First-principles data

DFT-r2SCAN gives tetragonal intermetallic Nb<sub>3</sub>NiMo<sub>4</sub> (P4/mmm) a lowest ω<sub>opt</sub>(Γ) (< 0 if imaginary) of 60.57 cm⁻¹. DFT-r2SCAN gives Ga2Al2N3As (Pmm2) an E<sub>form</sub> of -0.7 eV per atom. DFT-r2SCAN predicts that monoclinic gallium scandium indium nitride (GaSc<sub>2</sub>In<sub>2</sub>N<sub>5</sub>) (C2/m) has a mean distance d<sub>avg</sub> of the 6 nearest atoms from the Ga site of 2.200 Å. DFT-HSE06 gives cubic vanadium ruthenium nitride (V<sub>3</sub>RuN) (Pm-3m) an average DOS within approximately ±0.2 eV of the Fermi level of 0.603 states/eV per atom. HISS+SOC predicts that monoclinic CsHSe (P2<sub>1</sub>/m) has a theoretical band-gap energy of 3.9 eV. PET-MAD-S 1.6 (machine-learned potential) gives monoclinic hafnium zirconium molybdenum nitride (HfZrMo<sub>2</sub>N<sub>4</sub>) (P2/m) (remark: without LO-TO splitting) a highest-frequency Γ mode without LO–TO splitting of 563 cm⁻¹. DFT-r2SCAN predicts that Sn3Ge2SiN8 (R3m) has an electron effective mass m* of 0.22 m0. DFT-r2SCAN gives monoclinic silver lead bromide (AgPb<sub>2</sub>Br<sub>5</sub>) (C2/c) (remark: without LO-TO splitting) a highest-frequency Γ mode without LO–TO splitting of 135 cm⁻¹. DFT-PBEsol gives AlB2-type lutetium diboride (P6/mmm) (remark: doubtful) a maximum zone-centre phonon frequency ω<sub>max</sub> of the modelled cell of 711.7 cm⁻¹. DFT-r2SCAN gives tetragonal BaFGeSc (P4/nmm) (-1% (110) biaxial strain) (remark: doubtful) a mean high-frequency relative permittivity of 8.060 and an isotropically averaged refractive index n(λ → ∞) of 2.839. DFT-HSE06 gives hexagonal AlNSiTi (P6<sub>3</sub>mc) an average DOS within approximately ±0.2 eV of the Fermi level of 0.459 states/eV per atom. DFT-r2SCAN gives cubic aluminum indium nitride (AlIn<sub>3</sub>N<sub>4</sub>) (P-43m) a theoretical band-gap energy of 0.8 eV. DFT-HSE06 predicts that rhombohedral intermetallic Hf<sub>2</sub>V<sub>3</sub>Co (R-3m) (+2% uniaxial strain parallel to [11-20]) has a lowest ω<sub>opt</sub>(Γ) (< 0 if imaginary) of 20.98 cm⁻¹. DFT-PBEsol gives monoclinic I<sub>3</sub>PZn<sub>3</sub> (Pm) a directional harmonic mean hole mass ⟨1/m<sub>h</sub>*⟩⁻¹ of 0.613 m0, a G<sub>H</sub> of 15.61 GPa, a polycrystalline Young's modulus (Hill) of 39.66 GPa, a Poisson's ratio ν<sub>H</sub> in the Hill approximation of 0.270 and a longitudinal wave velocity of the polycrystalline aggregate of 3.154 km s⁻¹. DFT-r2SCAN predicts that monoclinic As<sub>2</sub>CRb<sub>2</sub> (C2/m) has an average distance from the As site to its first coordination shell of 1.761 Å. In experiments on unstrained CdTe (F-43m), the volume is 34.01 Å³/atom (diffraction). DFT-PBEsol predicts that wurtzite CdTe (P63mc) (+1% biaxial strain in the (11-20) plane) has a volume of 35 Å³/atom. DFT-PBEsol gives trigonal rubidium strontium oxide (Rb<sub>2</sub>SrO<sub>2</sub>) (P-3m1) a K<sub>0</sub> of 10 GPa. Experimentally, ZnSe (F-43m) has a density of 5.27 g/cm³ (300 K). DFT-r2SCAN gives ZnSe (R3m) an a-axis length of 4.002 Å, a cell length c of 29.52 Å, a mass density of 5.269 g/cm^3 and a mean nearest-neighbour distance of 2.453 Å. DFT-HSE06 gives tetragonal intermetallic MgYZn<sub>2</sub>Hg (I-4m2) (remark: doubtful: the cell is unstable against strain in DFT) a stiffness matrix element C11 of 55.16 GPa, a stiffness matrix element C12 of 83.87 GPa, a stiffness matrix element C13 of 51.06 GPa, a stiffness matrix element C33 of 100.9 GPa and a stiffness matrix element C44 of 39.21 GPa. DFT-PBEsol gives trigonal BaBiMg<sub>2</sub>Sb (P3m1) (remark: doubtful) a mean high-frequency relative permittivity of 11.80, an average lattice thermal conductivity at 300 K of 4.314 W/m-K, a κ<sub>ph</sub>(300 K) perpendicular to the c axis of 4.585 W/m-K, a c-axis lattice thermal conductivity at 300 K of 3.772 W/m-K, a mean κ<sub>lat</sub> of the monoisotopic crystal at T = 300 K of 4.364 W/m-K and an isotropically averaged refractive index n(λ → ∞) of 3.435. DFT-PBEsol gives trigonal AIS (P3m1) an E<sub>form</sub> of -0.3 eV per atom. DFT-PBEsol gives cubic intermetallic In<sub>3</sub>PtSn<sub>8</sub> (Pm-3m) a volume of 28 Å³/atom. DFT-HSE06 predicts that monoclinic intermetallic Rh<sub>3</sub>PtGa<sub>2</sub> (P2/m) has an average DOS within approximately ±0.2 eV of the Fermi level of 0.475 states/eV per atom, a G<sub>H</sub> of 84.96 GPa, a polycrystalline Young's modulus (Hill) of 227.1 GPa, a Poisson's ratio ν<sub>H</sub> in the Hill approximation of 0.337, a longitudinal wave velocity of the polycrystalline aggregate of 5.181 km s⁻¹ and a shear sound speed (polycrystalline) of 2.572 km s⁻¹. WC predicts that Pb2Sn2SSe3 (Pmm2) (-0.75% uniaxial strain along [010]) has a theoretical band-gap energy of 0.0 eV.